Simulation summary

Ga₃SiCN₃ (Pm)
functional: DFT (r2SCAN)
computed minimum direct band gap: 3.04 eV

K₂ZnSnTe₄ (I4̄2m)
functional: r2SCAN+rVV10
volumetric mass density: 4.93 g/cm3
formation energy ΔEcp relative to the most competing phases: -8 meV atom⁻¹
atomization energy per atom: 2.90 eV/atom

DyCd₂ (P6/mmm)
functional: DFT (r2SCAN)
remark: 4f moments left out
magnetization M: 0.00 μ_B/atom

Sc₄ZnAl₃ (Im3̄m), spin-orbit: if heavy
functional: isotropic Eliashberg theory in r2SCAN
Tc (isotropic Migdal–Eliashberg): 0.0 K

SrP (P6̄2m)
functional: DFT (r2SCAN)
shear modulus G: 29 GPa
elastic modulus: 73 GPa

K₂Pd₃Se₄ (Fddd)
functional: r2SCAN+rVV10
E_form: -0.79 eV/atom

ZnAl₂GeN₄ (Pmn2₁)
functional: TASK
computed bandgap: 4.32 eV

hexagonal GaS
functional: HSE06+D3
magnetization M: 0.00 μ_B/atom

Hf₂Pd (101) (I4/mcm)
functional: DFT (r2SCAN)
γ_surf: 1.93 J/m²

CaNi2Ge2 (I4/mmm)
functional: DFT (r2SCAN)
E_form: -0.56 eV/atom

CsNd₃Se₄ (P6₃/mmc)
functional: DFT (r2SCAN)
electrical resistivity at 300 K: 116.8 μΩ cm

Na₂ZnSiTe₄ (I4̄)
functional: hybrid DFT (HSE06)
computed minimum direct band gap: 2.57 eV

CdZn₄Te₅ (P3m1)
functional: r2SCAN+rVV10
average volume per atom: 29.4 Å3/atom

Sr3Lu4O9 (R3)
functional: DFT (r2SCAN)
computed bandgap: 3.81 eV

BaSrLuBiO₆ (Pc)
functional: Boltzmann equation in r2SCAN
fraction of the phonon thermal conductivity carried by interband tunneling at 300 K (r2SCAN BTE): 18.14 %
max-to-min anisotropy ratio of the phonon thermal conductivity at 300 K from r²SCAN BTE calculations: 1.06
r2SCAN BTE phonon thermal conductivity κph in the direction of poorest heat conduction at 300 K: 2.42 W/(m·K)
mean phonon Γ/ω at 300 K (r2SCAN BTE): 3.55 %
r2SCAN direction-averaged lattice thermal conductivity κL at 300 K: 2.5 W/(m·K)

MgZn₃O₄ (Cm)
functional: DFT (r2SCAN)
LTC in the direction of easiest heat flow at 300 K from the phonon Boltzmann equation at the r2SCAN level: 32.00 W/(m·K)
r2SCAN isotope effect P = (κ_pure − κ_nat)/κ_nat on the lattice thermal conductivity at 300 K: 7.8 %

Hg₃BeTe₄ (P4̄3m)
functional: G0W0 with spin-orbit coupling
computed bandgap: 0.59 eV

Ti₂VPd (P4/mmm)
functional: DFT-PBEsol
magnetization M: 0.00 μ_B/atom

CaSn(BO3)2 (R-3)
functional: Boltzmann equation in the hybrid HSE06
coherence fraction κC/κL at 300 K (HSE06, BTE): 2.25 %
ratio of largest to smallest principal lattice thermal conductivity at 300 K from the phonon Boltzmann equation at the HSE06 level: 1.76
κL along the lowest-κL direction (HSE06, 300 K): 7.21 W/(m·K)
mean ratio of phonon linewidth to phonon frequency at 300 K from the Boltzmann equation with HSE06 force constants: 1.24 %
average lattice thermal conductivity at 300 K from the Boltzmann transport equation (HSE06): 10.84 W/(m·K)

MgAlH₅ (C222₁)
functional: r2SCAN+rVV10
E_form: -0.16 eV/atom

NaAg2GaF6 (P21/c)
functional: DFT (r2SCAN)
computed minimum direct band gap: 2.66 eV

Sc₃Te₂Se₂ (001) (C2/m)
functional: DFT (r2SCAN)
vacuum work function: 4.33 eV

HfZr₄N (C2/c)
functional: DFT (r2SCAN)
volumetric mass density: 7.75 g/cm3
formation energy ΔEcp relative to the most competing phases: 35 meV atom⁻¹
atomization energy per atom: 6.33 eV/atom
Fermi-level density of states: 0.62 per eV per atom

Mg2HgZn2Se5 (C2), temperature: 300
functional: r2SCAN+rVV10
LTC in the direction of easiest heat flow at 300 K from the phonon Boltzmann equation at the r2SCAN level: 2.38 W/(m·K)
direction-averaged phonon thermal conductivity of the isotopically pure crystal at 300 K from the Boltzmann transport equation with r2SCAN: 2.31 W/(m·K)
Γ_4ph/Γ_total of heat-carrying phonons at 300 K (r2SCAN, BTE): 21.0 %
phonon mean free path at 50% cumulative lattice thermal conductivity at 300 K (BTE, r2SCAN): 91.5 nm
lattice thermal conductivity along the a axis at 300 K from the Boltzmann transport equation with r2SCAN: 2.36 W/(m·K)
b-axis lattice thermal conductivity at 300 K from the Boltzmann transport equation with r2SCAN: 2.20 W/(m·K)

chalcopyrite AgGaS₂ (I4̄2d)
functional: r2SCANh
E_form: -0.67 eV/atom
experiment: formation enthalpy -302.8 kJ/mol, or -0.7846 eV/atom (298 K, EMF)

Bi₂Sn₂Te₅ (P3̄m1)
functional: HSEsol
E_form: -0.26 eV/atom

Mg3N2 (Pn-3m)
functional: hybrid DFT (HSE06)
computed minimum direct band gap: 2.40 eV
experiment: Mg3N2 (anti-bixbyite, Ia-3): band gap 2.8 eV

pyrite-type GeO₂
functional: r2SCAN+rVV10
average volume per atom: 8.6 Å3/atom
experiment: GeO2 (P42/mnm): volume 9.26 Å³/atom (diffraction)

NaAlSi₂O₆ jadeite
functional: DFT (r2SCAN)
lattice thermal conductivity along the a axis at 300 K from the Boltzmann transport equation with r2SCAN: 8.28 W/(m·K)
b-axis lattice thermal conductivity at 300 K from the Boltzmann transport equation with r2SCAN: 8.26 W/(m·K)
lattice contribution to the c-axis thermal conductivity at 300 K from Boltzmann transport theory at the r2SCAN level: 12.00 W/(m·K)
phonon mean free path at 50% cumulative lattice thermal conductivity at 300 K (BTE, r2SCAN): 33.9 nm
direction-averaged phonon thermal conductivity of the isotopically pure crystal at 300 K from the Boltzmann transport equation with r2SCAN: 9.64 W/(m·K)
Γ_4ph/Γ_total of heat-carrying phonons at 300 K (r2SCAN, BTE): 7.0 %
experiment: thermal conductivity 5.611 W/(m K) (jadeite, 298 K), thermal conductivity 6.661 W/(m K) (jadeite)

Ba₃Au₄Sn₄ (105) (Immm)
functional: DFT (r2SCAN)
γ_surf: 0.59 J/m²

CuMnVO4 (Cmcm)
functional: hybrid DFT (HSE06)
average volume per atom: 11.7 Å3/atom
experiment: volume 11.67 Å³/atom (293 K, diffraction)

Zr₅CdPb₃ (P6₃/mcm)
functional: HSE06, intrinsic part, bands filled at 300 K
intrinsic spin Hall conductivity calculated with HSE06: -213 ħ/e S/cm
HSE06 spin Hall conductivity with spin polarization parallel to the spin current: 104 ħ/e S/cm